Simulation summary

At the PBEsol level, GaSi5 [P-6m2, No. 187] shows a mean atomic volume of 14.6 A^3/atom.
According to PET-OMat-S (machine-learned potential), Mg3Hf2ZrNi6 [Immm, No. 71] has a mean atomic volume of 15.0 A^3/atom.
According to rev-vdW-DF2, ditin trisulfide [C2/m, No. 12] has a mean atomic volume of 23.1 A^3/atom. As measured, Sn2S3 (Pnma) has a volume of 23.34 Å³/atom (diffraction).
At the GFN1-xTB (tight binding) level, AlGa2PAs2 [I-4m2, No. 119] (ε_[100] = +2%, uniaxial) shows a mean atomic volume of 22.9 A^3/atom.
At the LAK level, o-MAX TiMo2AlC2 shows a mean atomic volume of 12.4 A^3/atom.
At the MS2 level, Mg5Ti3 [I4/mmm, No. 139] shows a mean atomic volume of 19.5 A^3/atom.
At the PBEsol level, RbCl3 [R-3m, No. 166] shows a mean atomic volume of 42.6 A^3/atom.
At the r2SCAN level, Y3InN [Pm-3m, No. 221] shows a mean atomic volume of 22.3 A^3/atom.
According to r2SCAN+SOC, Ag5Ge [C2/m, No. 12] has a mean atomic volume of 17.3 A^3/atom.
According to PBEsol, copper monoxide [R3m, No. 160] has a mean atomic volume of 11.0 A^3/atom. In the lab, CuO (C2/c) shows a volume of 10.11 Å³/atom (diffraction).
At the MACE-MPA-0 (machine-learned potential) level, Ni2PtCo [P4/mmm, No. 123] shows a mean atomic volume of 12.3 A^3/atom.
According to r2SCAN+D3(BJ)-ATM, La2PSe [R-3m, No. 166] has a mean atomic volume of 27.9 A^3/atom.
According to PBEsol, ordered Mg0.25Cd0.75Te [Amm2, No. 38] has a mean atomic volume of 34.0 A^3/atom.
According to PET-OMat-S (machine-learned potential), NaLiLaScTe4 [P2/m, No. 10] has a mean atomic volume of 30.5 A^3/atom.
According to r2SCAN-L, ZrIn2Ga [I4/mmm, No. 139] (P = 0.5 GPa) has a mean atomic volume of 20.7 A^3/atom.
At the r2SCAN level, Li2LaBiSe3S [Pm, No. 6] shows a mean atomic volume of 24.7 A^3/atom.
According to rev-vdW-DF2, ZrS2 [P63mc] (+1.2% uniaxial strain along [0001]) has a mean atomic volume of 23.1 A^3/atom.
According to MACE-MPA-0+D3(BJ) (machine-learned potential), SrAl2Te4 [P4/nbm] has a mean atomic volume of 32.2 A^3/atom.
At the r2SCAN+D3(BJ) level, CsRb2MgBr5 [Immm, No. 71] shows a mean atomic volume of 36.4 A^3/atom.
According to PBEsol, AlLaRu2Ge2 [P4mm, No. 99] has a mean atomic volume of 19.1 A^3/atom.
At the optB88-vdW level, GaB3As3Sb [P3m1, No. 156] shows a mean atomic volume of 17.6 A^3/atom.
According to r2SCAN+SOC, TiCuAl [P4/nmm, No. 129] has a mean atomic volume of 14.4 A^3/atom.
According to HISS, LaCu2Al3 [P6/mmm, No. 191] has a mean atomic volume of 17.7 A^3/atom.
At the r2SCAN level, HfTi2C3 [P3m1, No. 156] shows a mean atomic volume of 13.0 A^3/atom.